| Compound | Symmetry | Case | Theory | Remark | Result | lab value |
|---|---|---|---|---|---|---|
| beta-O₇V₂Zn₂ | C2/m | +3% isotropic strain within the (010) plane | DFT-PBEsol | - | cell length a 6.631 Å; unit-cell parameter b 8.187 Å; unit-cell parameter c 5.133 Å; density 4.237 g/cm³; average distance from each atom to its closest neighbor 1.769 Å; minimum distance from Zn to its nearest neighbors 1.994 Å | - |
| O₆Sc₂SiZn | I4/m | external pressure of 8 GPa | GLLB-SC | - | theoretical minimum direct energy gap 4.567 eV | - |
| pre-perovskite PbTiO3 | I4/m | +1.5% biaxial strain in the (001) plane | PET-MAD-S 1.6 (machine-learned potential) | - | V/N 15 Å³/atom | unstrained PbTiO3 (I4/m): volume = 14.65 Å³/atom (293 K, diffraction) |
| GePd₆Si₂ | P6̄ | external pressure of 3 GPa | PW91 | - | theoretical energy band gap 0.0 eV | - |
| AuInSeTe | P3m1 | external pressure of 8 GPa | DFT-PBE | - | theoretical energy band gap 0.0 eV | - |
| CuAl | Pm-3m | on the lattice of NiAl | DFT-PBE | - | density of electronic states g(E) within roughly 0.2 eV on either side of the Fermi level 0.289 states/eV per atom; average electron speed at the Fermi level 8.775 10⁵ m/s; single-crystal elastic constant C12 190.6 GPa; single-crystal elastic constant C44 79.48 GPa | - |
| BN | - | two-dimensional structure | DFT-PBE | - | theoretical energy band gap 4.6 eV | - |
| Bi₂O₇Rh₂ pyrochlore | - | - | DFT-r2SCAN | - | V/N 12 Å³/atom | - |
| SSeSn | P6₃mc | +0.75% isotropic strain within the (0001) plane | PBE0@PBE | - | theoretical energy band gap 2.0 eV | SSeSn (alloy, P-3m1): band gap = 1.59 eV (nanostructure, diffuse reflectance) |
| PbTe₂Zn | R3̄m | - | MACE-MPA-0 (machine-learned potential) | - | single-crystal elastic constant C44 18.28 GPa; Poisson's ratio (Voigt–Reuss–Hill average) 0.393; polycrystalline longitudinal sound velocity 2.814 km/s; transverse wave speed cT in a polycrystalline solid 1.182 km/s; θD from the mean sound velocity 129.3 K | - |
| ordered Ta₀.₅Nb₀.₅P | Imm2 | - | DFT (LDA) | without LO-TO splitting | maximum zone-center phonon frequency (no LO-TO splitting) 410 cm^-1 | - |
| Cl₄MnNi | - | two-dimensional structure | r2SCAN+rVV10 | - | electron affinity 5.1 eV | - |